| compound | space group | theory | volume [Å³/atom] | expt. |
|---|---|---|---|---|
| monoclinic Br1 Cl1 Mg1 | P21/m, No. 11 | r2SCAN+rVV10 | 24.6 | - |
| cubic Ag3 F24 Sb4 | I-43d, No. 220 | DFT-r2SCAN | 15.2 | - |
| orthorhombic Cr1 Mo2 V3 | Cmmm, No. 65 | DFT-r2SCAN | 13.8 | - |
| L12 ErPt3 | - | DFT-r2SCAN | 16.8 | volume = 16.63 Å³/atom (diffraction) |
| monoclinic Co2 Pt5 Rh5 | C2/m, No. 12 | DFT-r2SCAN | 14.1 | - |
| triclinic C1 N2 Tl2 | P-1, No. 2 | r2SCAN+rVV10 | 19.6 | - |
| orthorhombic In1 La2 Si1 | Amm2, No. 38 | DFT-r2SCAN | 29.2 | - |
| monoclinic Au1 Si1 Y2 | P21/m, No. 11 | DFT-r2SCAN | 23.4 | - |
| orthorhombic Mg2 Pd2 Sn1 | Immm, No. 71 | DFT-r2SCAN | 18.7 | - |
| tetragonal Al2 Sm1 Zn2 | I4/mmm, No. 139 | DFT-r2SCAN | 18.6 | - |
| C8H10K2O10 | P21/c | r2SCAN+rVV10 | 9.6 | - |
| tetragonal Ga1 In1 Ni2 | P4/mmm, No. 123 | DFT-r2SCAN | 13.5 | - |
| orthorhombic Au2 Ga1 Zn2 | Pmmn, No. 59 | DFT-r2SCAN | 17.5 | - |
| LaAu2Zn | Pnma | DFT-r2SCAN | 21.3 | - |
| orthorhombic Pt1 Rh1 Ru1 Zr1 | Pmmm, No. 47 | DFT-r2SCAN | 15.5 | - |
| orthorhombic Ba3 Ga2 Si3 | Cmcm, No. 63 | DFT-r2SCAN | 27.8 | - |
| monoclinic Au2 Ca4 Sr1 | P21/m, No. 11 | DFT-r2SCAN | 32.7 | - |
| hexagonal Ba1 Pd1 Te1 | P-6m2, No. 187 | r2SCAN+rVV10 | 28.9 | - |
| orthorhombic Cu1 F7 Ru1 | Imma, No. 74 | r2SCAN+U | 14.9 | - |
| monoclinic Co1 F6 Na2 Zn1 | P21/c, No. 14 | r2SCAN+U | 11.6 | - |
| Sc6GaAs2 | P-62m | DFT-r2SCAN | 20.6 | - |
| Tl2Pb(TeO3)2 | R-3m | r2SCAN+rVV10 | 19.7 | - |
| Sr5Sb3Br | P63/mcm | r2SCAN+rVV10 | 33.4 | - |
| rhombohedral La1 Pd1 Pt1 Zn1 | R3m, No. 160 | DFT-r2SCAN | 20.6 | - |
| Ca3Si2As4 | C2/c | DFT-r2SCAN | 24.1 | Ca3Si2As4 (P21/c): volume = 23.92 Å³/atom (diffraction) |
| Ca2Ni4IrSb3 | P-4m2 | DFT-r2SCAN | 18.5 | - |
| LaMg2Ni9 | R-3m | DFT-r2SCAN | 13.4 | - |
| In | Cmcm | DFT-r2SCAN | 26.6 | In (I4/mmm): volume = 26.02 Å³/atom (diffraction) |
| Na2TlNpBr8 | P2/m | r2SCAN+rVV10 | 32.8 | - |
| AgScW2O8 | C2/c | DFT-r2SCAN | 12.3 | - |
| hexagonal Cu1 Se7 Sn1 Tb3 | P63, No. 173 | DFT-r2SCAN | 24.5 | - |
| orthorhombic Cu3 La1 O7 Sr2 | Pmmm, No. 47 | DFT-r2SCAN | 13.0 | - |